First-principles data

According to r²SCAN, tetragonal BaCuGa₃ (No. 107) has a density of 6.40 g/cc, an energy relative to the most stable decomposition products of 46 meV per atom, a cohesive energy per atom of 3.28 eV/atom and a density of states at the Fermi energy of 0.40 per eV per atom.
At the PBEsol level, CaNiCuP2 (I-4m2) shows a room-temperature resistivity of 12.2 uOhm cm.
According to r²SCAN, orthorhombic HgTeO₃ (No. 62) has a magnetization M of 0.00 μB per atom.
At the r2SCAN+U level, LiCr2SbO6 (R3) shows a me* of 1.82 m0.
According to r²SCAN, orthorhombic GeICl (No. 62) has a volume of 32.3 Å³ per atom.
At the r²SCAN level, cubic KTl₂ (No. 227) shows a volume of 33.7 Å³ per atom.
According to r²SCAN, K2Na3(CN2)2(N3) (C2/m) has a volume of 15.1 Å³ per atom.
According to r2SCAN+rVV10, BaCl3 (P63/mmc) has a density of 3.92 g/cc, an energy relative to the most stable decomposition products of 230 meV per atom, a cohesive energy per atom of 3.63 eV/atom and a density of states at the Fermi energy of 0.45 per eV per atom.
According to r2SCAN+D4, orthorhombic BiI₂Br (No. 62) has an E_form of -0.58 eV/atom.
At the r²SCAN level, orthorhombic NaAu₂As₂ (No. 63) shows a magnetization M of 0.00 μB per atom.
At the PBEsol level, tetragonal ScCu₂Si₂ (No. 139) shows a thermal pressure coefficient at room temperature (PBEsol) of 4.43 MPa/K.
At the PBEsol level, hexagonal LaThPt₂Si₂ (No. 187) shows an Allen–Dynes logarithmic average frequency of 9.5 meV, a clean-limit London penetration depth of 75 nm, a ξ_clean of 44 nm, a relative width of the superconducting gap distribution on the Fermi surface of 41 % and an electron–phonon coupling constant times mean square phonon energy of 192 meV².
According to PBEsol, LaAl2Si2 (P-3m1) has an electron-phonon resistivity at room temperature along the direction of highest conductivity of 14.05 uOhm cm, a ratio of the resistivity along the least conductive direction to that along the most conductive of 4.71, a Ziman resistivity ρe-ph at T = 77 K of 2.57 uOhm cm, a temperature coefficient of the phonon-limited resistivity at room temperature of 0.38 % per K, a Drude transport lifetime τtr at room temperature of 13.5 fs and a Drude plasma frequency ωp from PBEsol of 4.37 eV.
According to r²SCAN, hexagonal MgHg₂ (No. 180) has a magnetization M of 0.00 μB per atom.
According to r²SCAN, trigonal KInMo₂O₈ (No. 164) (spin polarization neglected) has a volume of 17.7 Å³ per atom. Experiment gives KInMo2O8 (Pnma) a volume of 15.81 Å³/atom (diffraction).
At the r²SCAN level, orthorhombic BaScO₂(OH) (No. 26) shows a r2SCAN-calculated ε_inf of 3.98.
At the HSE06 level, ScCuSn (P63mc) shows a density of 6.56 g/cc.
At the r²SCAN level, orthorhombic BaTa₂O₆ (No. 55) shows a calculated Eg^dir of 4.08 eV. In experiments on BaTa2O6 (tetragonal, P4/mbm), the band gap is 3.8 eV.
According to PBEsol, cubic PtAlSi (No. 216) (wavelength: 633, thickness: 10) has a C* value in CIELAB colour space of 19, an α_sol (flat surface) of 35 %, a T_vis (10 nm film) of 62 % and a width of the energy window where the principal components of Re ε differ in sign of 0.00 eV.
At the r2SCAN+rVV10 level, monoclinic Nb₃AsTeI₅ (No. 6) shows a maximum local magnetic moment of 0.39 μB and a magnetic polarization J of 0.00 T.
At the r2SCAN+rVV10 level, tetragonal RbOs₂P₂ (No. 139) shows a density of 8.38 g/cc, an energy relative to the most stable decomposition products of -2 meV per atom, a cohesive energy per atom of 5.45 eV/atom and a density of states at the Fermi energy of 0.42 per eV per atom.
At the r2SCAN+rVV10 level, Lu2AgCuTe4 (P3m1) shows a calculated band gap Eg of 0.97 eV.
According to r²SCAN, tetragonal Sc₄S₅ (No. 87) has a volume of 19.3 Å³ per atom.
At the r2SCAN+rVV10 level, trigonal AlSiTe₃ (No. 162) (temperature: 300) shows a vdW-corrected r2SCAN phonon thermal conductivity κph in the direction of best heat conduction at room temperature of 6.5 W/m·K, a κL (avg., isotopically pure, 300 K, r2SCAN-BTE) of 4.85 W/m·K, a τ_4ph⁻¹/τ_tot⁻¹ for heat-carrying modes (r2SCAN-BTE, T = 300 K) of 7 % and a phonon mean free path at which the normalized cumulative κL reaches 0.5 (BTE with r2SCAN, T = 300 K) of 54.6 nm.
According to r²SCAN, Ba2LaGaO5 (Pbcm) has a magnetization M of 0.00 μB per atom.
At the r²SCAN level, LuZrF7 (P21) shows a density of 4.92 g/cc, an energy relative to the most stable decomposition products of 18 meV per atom and a cohesive energy per atom of 5.98 eV/atom.
According to r²SCAN, CaSn (P4/mmm) has a width of the energy window where the principal components of Re ε differ in sign of 0.28 eV, a C* value in CIELAB colour space of 19, a lightness L* of 79, a red–green coordinate a* of 6, a CIELAB yellow-blue coordinate b* of 18 and a smallest principal plasma frequency ħω_p of 2.85 eV.
At the r²SCAN level, hexagonal PrHg₂ (No. 191) shows an E_form of -0.55 eV/atom.
According to r²SCAN, tetragonal LaLuZn₂ (No. 123) has a highest zone-centre vibrational wavenumber excluding the longitudinal-optical (LO) shift of 138 cm^-1, a min. optical phonon freq. of 73 cm^-1 and a La vibrational wavenumber (in phase with its own images) of 74 cm^-1.
According to HSE06, tetragonal Mg₂ZnF₆ (No. 136) has a calculated band gap Eg of 8.03 eV.
At the r2SCAN+rVV10 level, LaIn2I5 (Amm2) (remark: or more) shows an effective electron mass mn* in the direction of largest mass of 50 m0 and a highest hole effective mass in any crystal direction of 50 m0.
According to r²SCAN, rhombohedral K₇Na₃Cl₁₀ (No. 166) has a static k value of 5.2.